Within revPBE+D3(BJ), AgF2H (space group R-3m, No. 166) is found to have a calculated lowest direct bandgap of 1.848 eV.
cubic boron arsenide (space group F-43m, No. 216) was studied in GFN1-xTB (tight binding), where its Voigt–Reuss–Hill shear modulus equals 129.0 GPa, its Young's modulus (Voigt–Reuss–Hill average) equals 304.2 GPa, its c11 equals 289.8 GPa, its c12 equals 91.97 GPa and its c44 equals 154.1 GPa. When BAs (F-43m) is measured, the shear modulus is 128 GPa (zincblende, single crystal, averaged), the Young's modulus is 388 GPa (cubic, single crystal), the C11 is 285 GPa (cubic, single crystal, 298 K), the C12 is 79.5 GPa (zinc blende, single crystal, from C11 and literature bulk modulus) and the C44 is 149 GPa (cubic, single crystal, 298 K).
Ga2AlInO6 (space group R3, No. 146) was studied in r²SCAN, where its calculated lowest direct bandgap equals 3.159 eV.
Within HSE, CdHgSe2 (space group P3m1) is found to have a calculated lowest direct bandgap of 0.560 eV.
A 2D form of CdZnF4 (uniaxial ε = +2.4% along the shortest lattice translation) was studied in LAK, where its calculated lowest direct bandgap equals 4.723 eV.
Within LDA, cubic dicalcium germanide is found to have a cell volume per atom of 29.6 Å3/atom. Measurements on Ca2Ge (P63mc) find a volume of 31.39 Å³/atom (diffraction).
NaNbS2 (space group P6_3/mmc, No. 194) was studied in HSE06@PBE, where its calculated lowest direct bandgap equals 1.844 eV.
WMo2ReS8 (space group Imm2, No. 44) (+1.6% biaxial strain parallel to (010)) was studied in PBE+D3(BJ), where its strain energy per atom equals 5.814 meV atom⁻¹ and its average in-plane normal stress (+ tensile, − compressive) equals 3.437 GPa.